First-principles data

According to DFT (r2SCAN), RuRhP [F-43m] has an electron-phonon coupling constant λ of 0.560 and an electrons' mean free path at 300 K of 5.165 nm.
At the DFT (r2SCAN) level, Co$_3$NiSi$_8$ [Pm$\bar{3}$m, No. 221] (biaxial ε$_∥$ = +3%, (110) plane) shows an electron-phonon coupling constant λ of 0.357 and an electrons' mean free path at 300 K of 12.21 nm.
At the DFT (PBEsol) level, MnP-type NiSi [Pnma] (+4.5% biaxial strain in the (001) plane) shows an electron-phonon coupling constant λ of 0.281 and an electrons' mean free path at 300 K of 11.51 nm.
At the DFT (r2SCAN) level, CaYAuAg [F$\bar{4}$3m, No. 216] shows an electron-phonon coupling constant λ of 0.404 and an electrons' mean free path at 300 K of 6.851 nm.
According to DFT (r2SCAN), TaZr3C4 [Pm-3m] (on the lattice of TaTi3C4) has an electron-phonon coupling constant λ of 0.342 and an electrons' mean free path at 300 K of 15.13 nm.
At the DFT (r2SCAN) level, HfTaZrSi$_6$ [P2, No. 3] (constrained to the HfTaVSi$_6$ lattice) shows an electron-phonon coupling constant λ of 0.254 and an electrons' mean free path at 300 K of 17.20 nm.
According to DFT (r2SCAN), TaNbTiSi6 [P2] has an electron-phonon coupling constant λ of 0.291 and an electrons' mean free path at 300 K of 16.94 nm.
According to DFT (r2SCAN), WMo2C3 [Amm2] has an electron-phonon coupling constant λ of 0.182 and an electrons' mean free path at 300 K of 21.66 nm.
At the DFT (r2SCAN) level, TaNb$_6$Au [Pm$\bar{3}$, No. 200] (remark: doubtful) shows an electron-phonon coupling constant λ of 1.588 and an electrons' mean free path at 300 K of 0.977 nm.
At the DFT (PBEsol) level, LaAuAl [Imm2, No. 44] (constrained to the LaZnAl lattice) shows an electron-phonon coupling constant λ of 0.359 and an electrons' mean free path at 300 K of 5.252 nm.
According to DFT (r2SCAN), HfNbMo$_2$ [Fm$\bar{3}$m, No. 225] has an electron-phonon coupling constant λ of 0.761 and an electrons' mean free path at 300 K of 4.707 nm.
According to DFT (r2SCAN), Sc$_2$RuAl [Fm$\bar{3}$m, No. 225] has an electron-phonon coupling constant λ of 0.314 and an electrons' mean free path at 300 K of 6.768 nm.
According to DFT (PBEsol), Lu$_2$Rh$_2$Sb [Immm, No. 71] (constrained to the La$_2$Rh$_2$Sb lattice) has an electron-phonon coupling constant λ of 0.747 and an electrons' mean free path at 300 K of 2.993 nm.
At the DFT (PBEsol) level, Ba$_4$Ag [Pm$\bar{3}$m, No. 221] (remark: doubtful) shows an electron-phonon coupling constant λ of 0.174 and an electrons' mean free path at 300 K of 7.867 nm.
At the DFT (PBEsol) level, LuAg$_2$Al [Fm$\bar{3}$m, No. 225] shows an electron-phonon coupling constant λ of 0.463 and an electrons' mean free path at 300 K of 7.206 nm.
According to DFT (r2SCAN), rocksalt TiC [Fm$\bar{3}$m, No. 225] has an electron-phonon coupling constant λ of 0.207 and an electrons' mean free path at 300 K of 22.73 nm.
According to DFT (r2SCAN), TaHfSi [Fmmm, No. 69] (constrained to the TaNbSi lattice) has an electron-phonon coupling constant λ of 0.344 and an electrons' mean free path at 300 K of 6.632 nm.
According to DFT (r2SCAN), V3Li [Cmmm] (remark: doubtful) has an electron-phonon coupling constant λ of 1.068 and an electrons' mean free path at 300 K of 2.199 nm.
According to DFT (PBEsol), Zr$_3$Pt [Pm$\bar{3}$n, No. 223] (constrained to the Ti$_3$Pt lattice) has an electron-phonon coupling constant λ of 0.695 and an electrons' mean free path at 300 K of 3.249 nm.
According to DFT (PBEsol), WRu2Ag [Ama2] (on the lattice of WRu2Ir) has an electron-phonon coupling constant λ of 0.485 and an electrons' mean free path at 300 K of 3.783 nm.
According to DFT (r2SCAN), Zr2NbIr [Ama2] (on the lattice of Ta2NbIr) has an electron-phonon coupling constant λ of 0.649 and an electrons' mean free path at 300 K of 2.694 nm.
At the DFT (PBEsol) level, ReB2-type RuB$_2$ [P6$_3$/mmc, No. 194] (remark: doubtful: two programs disagree under PBEsol) shows an electron-phonon coupling constant λ of 0.570. Experiment gives RuB2 (Pmmn) an electron–phonon coupling constant of 0.45 (polycrystal, by McMillan's formula, McMillan formula).
According to DFT (r2SCAN), Ca$_2$AuZn$_3$ [Cm, No. 8] has an electron-phonon coupling constant λ of 0.447 and an electrons' mean free path at 300 K of 5.680 nm.
According to DFT (PBEsol), Cu$_2$Ag [Fd$\bar{3}$m, No. 227] (constrained to the Cu$_2$In lattice) has an electron-phonon coupling constant λ of 0.292 and an electrons' mean free path at 300 K of 15.37 nm.
According to DFT (r2SCAN), Y2AgSn [Amm2] has an electron-phonon coupling constant λ of 0.219 and an electrons' mean free path at 300 K of 7.131 nm.
At the DFT (r2SCAN) level, RhNiP [F-43m] shows an electron-phonon coupling constant λ of 0.271 and an electrons' mean free path at 300 K of 12.58 nm.
At the DFT (PBEsol) level, MgScB$_4$ [Pmma, No. 51] (2/2 SL) shows an electron-phonon coupling constant λ of 0.232 and an electrons' mean free path at 300 K of 19.53 nm.
According to DFT (r2SCAN), Y$_4$NO$_3$ [Pm$\bar{3}$m, No. 221] has an electron-phonon coupling constant λ of 0.760 and an electrons' mean free path at 300 K of 4.613 nm.
At the DFT (r2SCAN) level, BaAuSi [Pmma] shows an electron-phonon coupling constant λ of 0.350 and an electrons' mean free path at 300 K of 8.324 nm.
According to DFT (PBEsol), LaCo$_2$B$_2$ [Fddd, No. 70] has an electron-phonon coupling constant λ of 0.319 and an electrons' mean free path at 300 K of 5.688 nm.
At the DFT (PBEsol) level, NbW [Fd$\bar{3}$m, No. 227] shows an electron-phonon coupling constant λ of 0.269 and an electrons' mean free path at 300 K of 15.26 nm.
According to DFT (r2SCAN), TiWCN [Pmn2$_1$, No. 31] (remark: doubtful) has an electron-phonon coupling constant λ of 1.018 and an electrons' mean free path at 300 K of 1.319 nm.